compound	space group	case	method	theoretical electronic band gap [eV]	measured
pentacopper silicide	P$\bar{6}$2m	-	HSE06	0.0	-
CaClBr	P21/m	-	RS-DDH	7.5	-
Te$_3$SeO$_8$	C2	-	r2SCAN+D3(BJ)-ATM	3.4	-
niobium copper selenide (NbCuSe$_2$)	P6$_3$mc	-	r2SCAN	0.0	-
two-layer pseudowollastonite (calcium metasilicate)	-	uniaxial strain ε = +1.2% along [001]	HSE06	6.5	-
Ba$_3$Mg$_3$AsP$_2$H$_3$	R3	-	HSE06	2.5	-
MoN$_2$F$_4$	P$\bar{1}$	uniaxial strain ε = +1.6% along [100]	HISS	3.4	-
tin magnesium selenide (SnMgSe$_2$)	P6$_3$mc	-	rSCAN	1.2	-
Ge$_3$Si$_5$	P$\bar{4}$m2	+2.4% biaxial strain parallel to (110)	HSE12s	0.7	-
calcium copper zinc phosphide (Ca$_3$Cu$_2$Zn$_2$P$_4$)	P$\bar{3}$m1	uniaxial strain ε = -1.5% along [0001]	HSE06	0.9	-
barium calcium silicide (BaCaSi)	Pnma	-	HSE06	0.7	-
HfRuI6	P-31m	-0.75% biaxial strain in the (0001) plane	HSE06+D3	2.4	-
strontium hafnium oxide (Sr$_2$Hf$_3$O$_8$)	C2/m	external pressure of 1.5 GPa	evGW@r2SCAN	7.1	-
ScSn$_3$C$_3$N	Pm	using the GaSn$_3$C$_3$N cell parameters	TASK	2.4	-
Pb$_2$Ge$_3$C	Cm	-	HSE12s	0.0	-
scandium indium aluminum nitride (ScIn$_3$AlN$_5$)	R3m	uniaxial strain ε = +1% along [1$\bar{1}$00]	DD-RSH-CAM	1.6	-
Ca-Pd-Ag compound CaPdAg$_4$	F$\bar{4}$3m	-0.5% biaxial strain parallel to (111)	r2SCAN	0.0	-
Ag-Ti compound AgTi$_4$	I4/mmm	[100], [001] shear strain component = +4.5%	HISS	0.0	-
V-Fe-W compound V$_2$FeW	P4/mmm	-	PBEsol+SOC	0.0	-
cadmium hafnate	Cmcm	-	PBEsol	2.6	-
ScSbO$_4$	C2/m	-	HSE06	4.7	-
epsilon-indium monoselenide	-	external pressure of 4 GPa	HSEsol	1.2	InSe (P-6m2) at ambient pressure: band gap = 1.31 eV (4 K, near-band-edge photoluminescence peak)
SnGeHfO$_6$	P312	-	GW (G0W0 from PBEsol)	3.5	-
α-PbBiVO$_5$	-	-	M06-SX	4.5	-